Computed values

| formula | space group | method | remark | formation enthalpy [eV per atom] | experiment |
|---|---|---|---|---|---|
| SnGeP2 | R3m | r²SCAN+rVV10 | doubtful: it includes the strain energy of another functional's geometry | 0.1 | - |
| intermetallic LuGaSn | Imma | PET-OMAD-S (machine-learned potential) | - | -0.4 | - |
| SnSiGe₂ | Pmm2 | r²SCAN | doubtful: it includes the strain energy of another functional's geometry | 0.1 | - |
| Ag2V3S6Te | P-62m | r²SCAN | - | -0.8 | - |
| SnCdF₄ (tin cadmium fluoride) | R3̄m | GGA-PBEsol | doubtful: it includes the strain energy of another functional's geometry | -2.2 | - |
| Rb₂BrI | P4/mmm | PET-MAD-S 1.6 (machine-learned potential) | - | -1.9 | - |
| fluorite-type magnesium fluoride | - | revPBE+D3(BJ) | - | -3.3 | MgF2 (P42/mnm): formation enthalpy = -1120 kJ/mol (298 K, thermochemical tables) |
| BiGeSbTe₄ | I4̄m2 | SevenNet-0 (machine-learned potential) | - | -0.1 | - |
| W₃MoSe₂Te₆ | Pm | optB88-vdW | - | -0.1 | - |
| ZrTaCSi | R3m | r²SCAN | - | -0.6 | - |
| Ti₂SiGe | Pmmm | TPSS | doubtful: it includes the strain energy of another functional's geometry | -0.6 | - |
| TiZr2VSi4 | Pmm2 | GGA-PBE | - | -0.4 | - |
| CuCd3 | Pm-3m | PET-OMat-S (machine-learned potential) | - | 0.1 | - |
| Hg₃Zn₂CdS₃Se₃ | P31m | PET-OMAD-S (machine-learned potential) | - | -0.4 | - |
| Sc₃Ti₂N₃O₄ | I4̄m2 | DFT-LDA | - | -2.6 | - |
| hafnium silicate (HfSiO₄) | Cmmm | DFT-LDA | - | -3.3 | HfSiO4 (I41/amd): formation enthalpy = -2050 kJ/mol, or -3.542 eV/atom (powder, 298 K, drop solution calorimetry) |
| YLuO₃ (yttrium lutetium oxide) | R32 | WC | doubtful: it includes the strain energy of another functional's geometry | -3.6 | - |
| HfV₂WN₂ (hafnium vanadium tungsten nitride) | P4mm | PET-OMat-S (machine-learned potential) | - | -0.8 | - |
| Bi₂SeTe₂ | R3m | PBE+D3(BJ) | - | -0.3 | Bi2SeTe2 (R-3m): formation enthalpy = -112 kJ/mol |
| IrMnO₄ (iridium manganese oxide) | Cmmm | RPBE | not the ground state | -1.2 | - |
| MgHgS₂ (magnesium mercury sulfide) | R3m | PET-MAD-S 1.6 (machine-learned potential) | - | -0.9 | - |
| Ag₂Li₂Cl₃Br | Pmm2 | MACE-MPA-0 (machine-learned potential) | - | -1.2 | - |
| ScInO₃ (scandium indium oxide) | R3̄ | SevenNet-0 (machine-learned potential) | - | -2.6 | - |
| GeSnC₂ | P6̄m2 | DFT-LDA | - | 1.3 | - |